Simulation summary

| compound | symmetry | case | lab value | functional | remark | result |
|---|---|---|---|---|---|---|
| tetragonal MgAlSi | #129 | - | - | DFT (PBEsol) | doubtful | electron-phonon coupling constant λ 0.459; electrons' mean free path at 300 K 10.74 nm |
| trigonal Y₃Mg₂Tl | #164 | - | - | DFT (PBEsol) | - | density of states within about 0.4 eV of the Fermi level 0.868 states/eV per atom; shear modulus (Hill average) 28.24 GPa; Young's modulus (Hill average) 71.69 GPa; highest zone-centre vibration of the computed cell 232.2 cm⁻¹; energy of mixing from YTl and YMg in the Pm-3m structure -27.26 meV/atom; Poisson's ratio (Hill average) 0.269 |
| tetragonal B₂PN | #115 | - | - | PET-OMat-S (machine-learned potential) | - | volume 8.8 Å³ per atom |
| AlH3 | R-3c | at 6 GPa | AlH3 (R-3c) at ambient pressure: optical gap 3.72 eV (powder, UV-vis diffuse reflectance absorption edge) | GW (G0W0 from PBE) | - | calculated smallest direct gap 5.191 eV |
| tetragonal MgCd₂Te₃ | #119 | - | - | PET-OMAD-S (machine-learned potential) | - | shear modulus (Hill average) 11.86 GPa; Young's modulus (Hill average) 32.25 GPa; elastic constant C11 58.36 GPa; elastic constant C12 23.47 GPa; elastic constant C13 33.54 GPa; elastic constant C33 47.23 GPa |
| trigonal WMoCGe | #156 | - | - | MACE-MPA-0 (machine-learned potential) | without LO-TO splitting | highest zone-center phonon frequency 457 cm⁻¹ |
| hexagonal TaWCo₆ | #187 | - | - | DFT (PBE) | - | volume 11.7 Å³ per atom |
| TiTaNb2C4 | P4/mmm | - | - | DFT (r2SCAN) | - | density of states within about 0.2 eV of the Fermi level 0.308 states/eV per atom |
| rhombohedral ordered AlAs₀.₅P₀.₅ | #166 | - | - | DFT (PBE) | without LO-TO splitting | highest zone-center phonon frequency 323 cm⁻¹ |
| zincblende carborundum | - | under uniaxial strain of +2% in the [110] direction, other dimensions fixed | unstrained SiC (3C, F-43m): hole mass 0.45 m_e | DFT (PBE) | - | hole mass (harmonic mean over directions) 0.501 m_e |
| γ-TiAl | P4/mmm | at 2 GPa | - | DFT (LDA) | - | lowest optical phonon at the zone centre (negative if imaginary) 280.2 cm⁻¹ |
| zincblende aluminium arsenide | - | +1% uniaxial deformation along [001] | unstrained AlAs (F-43m): longitudinal speed of sound 5.7 km/s (approximate, derived from GaAs/AlAs superlattice line frequencies with elastic model, along growth axis, Raman folded acoustic phonons); unstrained AlAs (cubic, F-43m): Debye temperature 417 K (300 K); unstrained AlAs (zincblende, F-43m): Poisson's ratio 0.3 | DFT (PBEsol) | - | Poisson's ratio (Hill average) 0.266; longitudinal speed of sound in a polycrystal 5.802 km/s; transverse speed of sound in a polycrystal 3.276 km/s; elastic Debye temperature 381.6 K |
| cubic LaGa₆ | #221 | - | - | DFT (LDA) | doubtful | density of states within about 0.2 eV of the Fermi level 0.441 states/eV per atom |
| 2H-stannic sulfide | #164 | biaxial ε∥ = -0.8%, (0001) plane | unstrained SnS2 (P-3m1): smallest direct gap 2.88 eV (optical measurement) | HSE06@PBE | - | calculated smallest direct gap 2.701 eV |
| rhombohedral HfSiC₂ | #160 | lattice fixed to that of TiSiC₂ | - | DFT (LDA) | - | hole mass (harmonic mean over directions) 0.973 m_e |
| AlB2-type hafnium diboride | #191 | pressurized to 2.5 GPa | HfB2 (P6/mmm) at ambient pressure: volume 9.90 Å³/atom (diffraction) | DFT (PBEsol) | - | volume 9.6 Å³ per atom |
| cubic ZnAl₂S₄ (zinc aluminum sulfide) | #227 | - | density 3.3 g/cm³ (spinel, experimental density), a = 10.009 Å (α, spinel, single crystal) | DFT (PBEsol) | - | density 3.312 g/cm³; mean distance to the nearest neighbour 2.343 Å; lattice constant a 9.976 Å; mean distance from the S site to its 4 nearest neighbours 2.384 Å |
| B1 hafnium(III) nitride | - | pressurized to 12 GPa | - | DFT (r2SCAN) | - | density of states within about 0.2 eV of the Fermi level 0.282 states/eV per atom; mean Fermi velocity 11.66 10⁵ m/s |
| rhombohedral AgNCO | #160 | lattice fixed to that of NaNCO | - | DFT (PBE) | - | hole mass (harmonic mean over directions) 1.215 m_e |
| cubic Mo (molybdenum) | #229 | - | a = 3.15 Å (bcc, 298 K), density 10.2 g/cm³ (bcc, 298 K) | DFT (PBEsol) | - | lattice constant a 3.130 Å; density 10.39 g/cm³; mean distance to the nearest neighbour 2.711 Å; shortest distance from Mo to its first shell of neighbours 2.711 Å; longest distance from Mo to its first shell of neighbours 2.711 Å |
| K3NaI4 | Pm-3m | - | - | PET-OMAD-S (machine-learned potential) | - | formation energy -1.51 eV per atom |
| hexagonal lanthanum oxysulphide | - | biaxial ε∥ = +0.8%, (0001) plane | - | DFT (r2SCAN) | - | calculated band gap 3.41 eV |
| tetragonal TaRhCoAl | #99 | - | - | DFT (PBE) | - | volume 13.8 Å³ per atom |
| wurtzite zinc monoxide | - | biaxial ε∥ = +3.6%, (0001) plane | unstrained ZnO (P63mc): band gap 3.4 eV (298 K) | DFT (r2SCAN) | - | calculated smallest direct gap 1.243 eV |
| cubic RhCuAl₂ | #225 | - | - | DFT (PBE) | - | lowest optical phonon at the zone centre (negative if imaginary) 126.7 cm⁻¹ |
| tetragonal ZrCO₄ | #141 | - | - | DFT (PBEsol) | - | elastic constant C13 161.9 GPa; elastic constant C33 588.0 GPa; elastic constant C44 126.5 GPa; Poisson's ratio (Hill average) 0.280; longitudinal speed of sound in a polycrystal 8.613 km/s; transverse speed of sound in a polycrystal 4.762 km/s |
| orthorhombic TiVSiGe | #35 | - | - | DFT (PBEsol) | - | formation energy -0.41 eV per atom |
| sphalerite-type cadmium(II) selenide | - | biaxial ε∥ = +1.6%, (001) plane | unstrained CdSe (P63mc): volume 28.05 Å³/atom (diffraction) | MACE-MPA-0 (machine-learned potential) | - | volume 30.5 Å³ per atom |
| cubic Cs₄ClF₃ | #221 | - | - | DFT (PBEsol) | - | bulk modulus 20 GPa |
| zincblende boron monophosphide | - | - | shear modulus 136 GPa, Young's modulus 362 GPa (polycrystal, nanoindentation), C11 315 GPa (cubic, single crystal, 298 K), C12 83 GPa (single crystal, picosecond interferometry at room temperature), C44 160 GPa (293 K), Poisson's ratio 0.19 | DFT (PBEsol) | - | shear modulus (Hill average) 163.2 GPa; Young's modulus (Hill average) 370.6 GPa; elastic constant C11 346.2 GPa; elastic constant C12 80.86 GPa; elastic constant C44 187.7 GPa; Poisson's ratio (Hill average) 0.135 |
| Mg7Zn | P-6m2 | - | - | DFT (PBEsol) | - | bulk modulus 40 GPa |
| tetragonal ordered W₀.₅Mo₀.₅Si₂ | #123 | - | - | DFT (PBEsol) | - | volume 13.3 Å³ per atom |